Calculated properties

Compound & Space group & observed & Theory & Volume [Å³/atom] \\
\hline
BaHgO$_2$ & P6$_3$/mmc & BaHgO2 (P6322): volume 20.59 Å³/atom (diffraction) & rVV10 & 24.2 \\
FrYSe2 & R-3m & - & r²SCAN+D3(BJ)-ATM & 33.0 \\
Sc$_2$SeP & R$\bar{3}$m & - & LDA & 18.4 \\
BaMgAg2In2 & P-3m1 & - & r²SCAN+SOC & 26.6 \\
Cd$_2$ZnSeTe$_2$ & Cmc2$_1$ & - & PBEsol+D3(BJ) & 28.6 \\
ordered Ge$_{0.5}$Si$_{0.5}$O$_2$ & P222$_1$ & - & GGA-PBEsol & 15.5 \\
CaAuZn$_2$Ge & I4mm & - & rMS-RPBEl & 19.6 \\
Rb$_3$TaTeSePo$_2$ & Cm & - & rev-vdW-DF2 & 41.7 \\